Calculated properties

BaPtF<sub>6</sub> (R-3m) was studied in LDA+SOC (remark: doubtful), where its m<sub>h</sub>* (harmonic average over directions) equals 8.548 mₑ. Fe2RuAl3 (P4/mmm) was studied in PBEsol, where its unit-cell edge length a equals 2.903 angstrom, its lattice parameter c equals 8.638 angstrom, its volumetric mass density equals 6.701 g/cc, its avg. NN distance r<sub>NN</sub> equals 2.493 angstrom and its average distance between Ru and its 14 nearest neighbours equals 2.710 angstrom. CsInTe<sub>2</sub> (C2) was studied in SOGGA, where its electron band mass equals 0.91 mₑ. NbMoSe<sub>3</sub>Te (P3m1) (-1% (0001) biaxial strain) was studied in HSE06+D3(BJ), where its density of states N(E) averaged over approximately E<sub>F</sub> ± 0.2 eV equals 0.363 states/eV per atom, its strain energy equals 3.129 meV per atom and its half-trace of the in-plane stress tensor (compression negative) equals -2.272 GPa. Within PBEsol, NbAsP (C2/m) is found to have a G<sub>Hill</sub> of 99.32 GPa, an E<sub>VRH</sub> of 243.9 GPa, a ν (Hill average) of 0.228, a polycrystalline longitudinal elastic wave velocity v<sub>l</sub> of 6.555 km/s, a polycrystalline shear wave velocity of 3.890 km/s and a Debye temperature derived from elastic moduli of 501.1 K. ordered Ge<sub>0.5</sub>Sn<sub>2.5</sub>C (Pmm2) was studied in HSE06, where its density of states N(E) averaged over approximately E<sub>F</sub> ± 0.2 eV equals 0.202 states/eV per atom. CaZn2O3 (P31m) was studied in r2SCAN, where its m<sub>h</sub>* (harmonic average over directions) equals 2.886 mₑ. Within HSE06, Hf4RhIn (P4/mmm) is found to have a mean atomic volume of 20.5 Å3/atom. Within r2SCAN, TiTaWGa (F-43m) is found to have a mean atomic volume of 16.2 Å3/atom. Within r²SCAN+D3(BJ), SrCu<sub>2</sub>Te<sub>2</sub> (I4/mmm) (remark: doubtful: it includes the strain energy of another functional's geometry) is found to have a formation energy of -0.72 eV/atom. Within PET-OMAD-S (machine-learned potential), ordered Ga<sub>0.8</sub>Al<sub>0.2</sub>P (I-4) (remark: without LO-TO splitting) is found to have a highest phonon wavenumber at q = 0 (without LO–TO splitting) of 420 cm-1. Within r2SCAN, MgCd<sub>2</sub>S<sub>2</sub>Se (I-4m2) is found to have a formation energy of -1.06 eV/atom. Within AM05+U, Hg<sub>4</sub>Zn<sub>2</sub>S<sub>3</sub>Se<sub>3</sub> (P3m1) is found to have a mean atomic volume of 25.1 Å3/atom. ZnSiO<sub>3</sub> (R3c) was studied in LDA, where its mean atomic volume equals 8.2 Å3/atom. As measured, ZnSiO3 (C2/c) has a volume of 11.05 Å³/atom (diffraction). Cu<sub>3</sub>AsSe<sub>4</sub> (I-42m) (strained +4.5% in shear between [110] and [001]) was studied in r2SCAN, where its min. optical phonon freq. at Γ (imag. as negative) equals 61.99 cm-1. Within PBEsol, Cs2SrZnBr6 (Fm-3m) is found to have a mean atomic volume of 34.1 Å3/atom. 1T-NbTe<sub>2</sub> (pressure: 0.5 GPa) was studied in optB88-vdW, where its min. optical phonon freq. at Γ (imag. as negative) equals 104.6 cm-1. Within r²SCAN-L, Al2Ga2SbAs3 (Pmm2) (+1.5% biaxial strain in the (001) plane, other dimensions held) is found to have a strain energy of 5.052 meV per atom and a half-trace of the in-plane stress tensor (compression negative) of 2.125 GPa. VTi<sub>2</sub>Se<sub>4</sub>Te<sub>2</sub> (C2/m) was studied in rVV10, where its magnetization M equals 0.15 μB per atom. Within rVV10, Bi<sub>3</sub>S<sub>3</sub>O<sub>2</sub> (I4/mmm) (+1.6% (001) biaxial strain) is found to have a strain energy of 5.809 meV per atom and a half-trace of the in-plane stress tensor (compression negative) of 2.640 GPa. GaAs (P42/mnm) (+3.6% biaxial strain in the (001) plane, other dimensions held) was studied in GFN1-xTB (tight binding), where its strain energy equals 22.00 meV per atom and its half-trace of the in-plane stress tensor (compression negative) equals 3.589 GPa. CoIr<sub>3</sub>Sb<sub>4</sub>S<sub>4</sub> (R3) was studied in SevenNet-0 (machine-learned potential) (remark: without LO-TO splitting), where its highest phonon wavenumber at q = 0 (without LO–TO splitting) equals 280 cm-1. Within r2SCAN, LaTiPt<sub>2</sub>Ga (I-4m2) is found to have a density of states N(E) averaged over approximately E<sub>F</sub> ± 0.2 eV of 0.846 states/eV per atom, a polarization-averaged intraband plasma energy of 3.111 eV, a Drude plasma frequency for light polarized in the basal plane of 3.635 eV, a bare c-axis plasma frequency ω<sub>p</sub>,c of 1.615 eV, an orientation-averaged ρλ product of 17.17 10⁻¹⁶ Ω m² and an ab-plane ρ × λ of 12.77 10⁻¹⁶ Ω m². Within MACE-MPA-0 (machine-learned potential), YRu<sub>2</sub>GaSi (I4mm) (remark: without LO-TO splitting) is found to have a highest phonon wavenumber at q = 0 (without LO–TO splitting) of 353 cm-1. VWB4 (Immm) was studied in PBEsol, where its calculated band gap equals 0.00 eV. half-Heusler NbIrSn (-1.6% (001) biaxial strain) was studied in DD-r²SCANH, where its calculated band gap equals 1.01 eV. SrCu (R-3m) was studied in r2SCAN, where its formation energy equals -0.08 eV/atom. La2OTeS (Ima2) was studied in r2SCAN, where its low-frequency dielectric constant equals 33.3. Within LDA, YAgCuIn (F-43m) (on the lattice of ScAgCuIn) is found to have a density of states N(E) averaged over approximately E<sub>F</sub> ± 0.2 eV of 0.300 states/eV per atom and a mean Fermi velocity ⟨v<sub>F</sub>⟩ of 7.377 10⁵ m/s. Within SevenNet-0 (machine-learned potential), Ga<sub>4</sub>Al<sub>2</sub>AsSb<sub>5</sub> (P3m1) (remark: without LO-TO splitting) is found to have a highest phonon wavenumber at q = 0 (without LO–TO splitting) of 285 cm-1. Within SevenNet-0 (machine-learned potential), Al<sub>4</sub>TiO<sub>8</sub> (C2/m) is found to have a Debye temperature derived from elastic moduli of 738.5 K. Within PBEsol+D3, ordered BeZnS<sub>0.5</sub>Te<sub>1.5</sub> (P-4m2) is found to have a m<sub>h</sub>* (harmonic average over directions) of 0.272 mₑ.